Compound & Space group & System & Method & Remark & Calculated bandgap [eV] & experimental value \\
\hline
ordered Ge$_{0.5}$Si$_{0.5}$O$_2$ & Pmn2$_1$ & +3% shear strain between [001] and [100] & HSE06@PBE & - & 4.87 & - \\
MgZn$_2$O$_3$ & Cm & Cm order with 44% unlike pairs & HSE06@PBE & - & 3.44 & MgZn2O3 (alloy, P63mc): band gap 3.99 eV (film, optical transmission) \\
TiVO$_4$ & I$\bar{4}$m2 & -2.4% uniaxial strain along [001] & DFT-PBE & - & 0.00 & - \\
ordered Hf$_{0.5}$Ti$_{0.5}$O$_2$ & P$\bar{4}$m2 & - & DFT-HSE06 & - & 3.88 & Hf0.5Ti0.5O2 (orthorhombic, Pbcn): optical gap 3.42 eV (film, as deposited, indirect allowed transition, XPS Hf:Ti 0.48:0.52, optical absorption) \\
VFe & Pm-3m & - & vdW-DF-cx & - & 0.00 & - \\
ordered In$_{0.5}$Al$_{0.5}$N & Cm & -0.8% biaxial strain in the (001) plane & HSE06@PBE & - & 2.25 & In0.5Al0.5N (alloy, wurtzite, P63mc): optical gap 2.56 eV (film, sputtered on sapphire, degenerate n-type 10^20-10^21 cm-3, Burstein-Moss shifted) \\
RbO3Cl & R3m & +0.8% uniaxial strain along [1-100] & PBE0 & - & 7.76 & - \\
Sc$_2$AlP$_3$ & P$\bar{6}$m2 & at 2.5 GPa & RPBE & - & 0.00 & - \\
TaW2MoSe8 & P3m1 & -1.2% biaxial strain in the (0001) plane & PBE+D3(BJ) & - & 0.00 & - \\
HfSeTe & - & free-standing 2D crystal, +1.5% biaxial strain in its plane & DFT-HSE06 & - & 0.42 & - \\
CaSe$_2$ & I4/mmm & +2% uniaxial strain along [001] & PBE+D3(BJ) & doubtful: the gap is so narrow that the bands may be crossed or inverted & 0.13 & - \\
Mn$_3$Ga & Pm$\bar{3}$n & +1% uniaxial strain along [111] & DFT-r2SCAN & - & 0.00 & unstrained Mn3Ga (tetragonal DO22, I4/mmm): band gap 0 eV (a metal, no gap) \\
cubic BaZrO$_3$ & - & +1.5% biaxial strain in the (001) plane, other dimensions held & PBE0 & - & 5.29 & unstrained BaZrO3 (cubic perovskite, Pm-3m): band gap 5.33 eV \\
TiTaC$_2$ & C2/m & +0.75% uniaxial strain along [001] & TPSS & - & 0.00 & - \\
Cd2SnGeO6 & R3 & on the lattice of Cu2SnGeO6 & r²SCAN0 & - & 4.71 & - \\
Mg$_3$In$_2$GeO$_8$ & Cm & - & HSE06@PBE & - & 3.46 & - \\
Sr$_2$ZnN$_2$ & I4/mmm & - & DFT-PBEsol & - & 0.77 & - \\
tetradymite-type Sb$_2$SeTe$_2$ & - & +1.6% biaxial strain in the (0001) plane, other dimensions held & LAK & - & 0.00 & unstrained Sb2SeTe2 (R-3m): band gap 0.34 eV (296 K, optical transmission) \\
Ta$_3$W$_3$N$_4$ & P4mm & - & LAK & - & 0.00 & - \\
h-BN & P63/mmc & -1.5% biaxial strain in the (0001) plane, other dimensions held & DFT-PBE & - & 3.64 & unstrained BN (hexagonal (α-BN), P63/mmc): band gap 6.0 eV (approximate) \\
KHfAsCl$_2$ & P$\bar{6}$m2 & - & DFT-PBE & - & 0.69 & - \\
cubic Na$_3$SbSe$_4$ & - & -2.4% biaxial strain in the (001) plane & DFT-PBEsol & - & 0.53 & - \\
GaAl$_2$BN$_4$ & Cm & - & PBE+D3(BJ) & - & 2.96 & - \\
TiRuNiAl & P4mm & - & DFT-PBEsol & - & 0.00 & - \\
Ba$_2$SbTaO$_6$ & Fm$\bar{3}$m & at 5 GPa & DFT (LDA) & - & 1.44 & - \\
CdMnO$_3$ & I4/mcm & - & DFT-PBE & - & 0.29 & - \\
Pt$_2$Si & P6$_3$/mmc & - & DFT (LDA) & - & 0.00 & - \\
HgGeSe$_2$ & P$\bar{6}$m2 & - & r²SCAN+rVV10 & - & 0.00 & - \\
GeC5 & P3m1 & - & HSE06@PBE & - & 1.94 & - \\
Cs$_6$CuAgO$_2$ & P$\bar{6}$m2 & -0.5% biaxial strain in the (0001) plane & DFT-HSE06 & doubtful: the k-points may have missed a band edge, or a crossing of bands & 2.31 & - \\
HfTi$_3$Si$_2$Ge$_2$ & Pmm2 & - & BLYP & - & 0.00 & - \\
GaAlNP & Pm & +2.25% shear strain between [010] and [100] & r²SCAN+D3(BJ) & - & 0.00 & - \\